## erbium manganite (Pnma)
r2SCAN+U results
remark: 4f moments left out
maximum on-site magnetic moment: 3.34 μ_B
μ_0M: 0.84 T
energy change from FM to the most stable non-FM ordering: 4 meV per magnetic atom

## K3GdI6 (P21/c)
r2SCAN+rVV10 results
remark: the magnetic order is undecided
maximum on-site magnetic moment: 7.00 μ_B
μ_0M: 0.19 T
energy change from FM to the most stable non-FM ordering: 0.0 meV per magnetic atom

## Co2VGe (Fm-3m)
DFT-r2SCAN results
maximum on-site magnetic moment: 1.20 μ_B
μ_0M: 0.75 T
abs((N_↑ − N_↓)/(N_↑ + N_↓)) at E_F: 100 %
energy change from FM to the most stable non-FM ordering: 95 meV per magnetic atom

## Sc5P3 (P63/mcm)
DFT-r2SCAN results
remark: the magnetic order is undecided
maximum on-site magnetic moment: 0.22 μ_B
μ_0M: 0.00 T
abs((N_↑ − N_↓)/(N_↑ + N_↓)) at E_F: 0.00 %
energy change from FM to the most stable non-FM ordering: -3 meV per magnetic atom

## Sr3FeTiO7 (Aea2)
r2SCAN+U results
remark: the magnetic order is undecided
maximum on-site magnetic moment: 3.38 μ_B
μ_0M: 0.31 T
energy change from FM to the most stable non-FM ordering: 0.0 meV per magnetic atom

## MnPt2Se6 (P-31m)
DFT-r2SCAN results
maximum on-site magnetic moment: 3.25 μ_B
μ_0M: 0.00 T
energy change from FM to the most stable non-FM ordering: -11 meV per magnetic atom

## Mn2CoPb3 (Cmmm)
DFT-r2SCAN results
maximum on-site magnetic moment: 3.91 μ_B
μ_0M: 0.82 T
energy change from FM to the most stable non-FM ordering: 43 meV per magnetic atom

## epsilon-iron carbide
DFT-r2SCAN results
maximum on-site magnetic moment: 2.31 μ_B
μ_0M: 2.00 T
abs((N_↑ − N_↓)/(N_↑ + N_↓)) at E_F: 45 %
energy change from FM to the most stable non-FM ordering: 27 meV per magnetic atom
experiment: Fe3C (Pnma): saturation magnetisation 1.5 T

## Li4Ni3Sn3Sb2O16 (Cm)
r2SCAN+U results
maximum on-site magnetic moment: 1.68 μ_B
μ_0M: 0.00 T
energy change from FM to the most stable non-FM ordering: -4 meV per magnetic atom

## Li4Co3Sn3Sb2O16 (Cm)
r2SCAN+U results
maximum on-site magnetic moment: 2.58 μ_B
μ_0M: 0.00 T
energy change from FM to the most stable non-FM ordering: -3 meV per magnetic atom

## Mg2Mn3O8 (C2/m)
r2SCAN+U results
maximum on-site magnetic moment: 2.63 μ_B
μ_0M: 0.00 T
energy change from FM to the most stable non-FM ordering: -3 meV per magnetic atom

## PbMn2O6 (P-31m)
DFT-r2SCAN results
maximum on-site magnetic moment: 2.41 μ_B
μ_0M: 0.00 T
energy change from FM to the most stable non-FM ordering: -14 meV per magnetic atom

## triiron aluminide (Fm-3m)
DFT-r2SCAN results
maximum on-site magnetic moment: 2.64 μ_B
μ_0M: 1.79 T
abs((N_↑ − N_↓)/(N_↑ + N_↓)) at E_F: 71 %
energy change from FM to the most stable non-FM ordering: 121 meV per magnetic atom
experiment: ordered moment 2.18 μB (for Fe), saturation magnetisation 1.1 T (293 K)

## MgHf3Co8 (P3m1)
DFT-r2SCAN results
maximum on-site magnetic moment: 1.67 μ_B
μ_0M: 0.73 T
abs((N_↑ − N_↓)/(N_↑ + N_↓)) at E_F: 46 %
energy change from FM to the most stable non-FM ordering: 9 meV per magnetic atom

## GdMnSi (P4/nmm)
DFT-r2SCAN results
remark: the magnetic order is undecided
maximum on-site magnetic moment: 7.30 μ_B
μ_0M: 1.55 T
abs((N_↑ − N_↓)/(N_↑ + N_↓)) at E_F: 11 %
energy change from FM to the most stable non-FM ordering: -122 meV per magnetic atom
experiment: saturation moment per atom 1.667 μB (magnetisation)

## CrAu4 (I4/m)
DFT-r2SCAN results
maximum on-site magnetic moment: 3.78 μ_B
μ_0M: 0.00 T
abs((N_↑ − N_↓)/(N_↑ + N_↓)) at E_F: 0.00 %
energy change from FM to the most stable non-FM ordering: -98 meV per magnetic atom
experiment: ordered moment 3.2 μB (Au4X structure, for Cr, literature magnetic measurement)